Task: estimate the PBE result for WZ AlAs.
Answer: theoretical band gap 1.68 eV
Measurements on AlAs (cubic, F-43m) find a band gap of 2.16 eV (indirect).

Q: What does HSE06@PBE give for the (010) surface of InGaN2 (Cm) (8.4 Å film)?
A: The theoretical band gap is 1.73 eV.
When In0.5Ga0.5N (alloy, wurtzite, P63mc) is measured, the band gap is 1.75 eV (film, 295 K, optical absorption).

Task: estimate the PBEsol result for ClF$_{3}$H$_{2}$In$_{2}$ (Fmmm).
Answer: theoretical band gap 0.00 eV

Task: estimate the PBE+D3(BJ) result for the (11-20) Cd$_{2}$Hg$_{2}$SeTe$_{3}$ surface (R3m) (film thickness 11.6 Å).
Answer: theoretical band gap 0.78 eV

Task: estimate the PBEsol result for ordered W$_{0.5}$Mo$_{0.5}$Se$_{2}$ (Pmmn).
Answer: theoretical band gap 0.75 eV
Experimentally, W0.5Mo0.5Se2 (monolayer, P63/mmc) has an optical gap of 1.57 eV (monolayer, 300 K, photoluminescence).

Task: estimate the TPSS result for HfO$_{8}$SiTiZr (I-4m2).
Answer: theoretical band gap 3.91 eV

Task: estimate the LDA (VWN) result for a (001)-cut slab of AgCl (approximately 11 Å thick, with K on the outermost Ag sites).
Answer: theoretical band gap 1.43 eV

Q: What does PBEsol+D3(BJ) give for a free-standing 2D crystal of BiSbTe$_{3}$ (R3m) (thickness 1 layer)?
A: The theoretical band gap is 0.76 eV.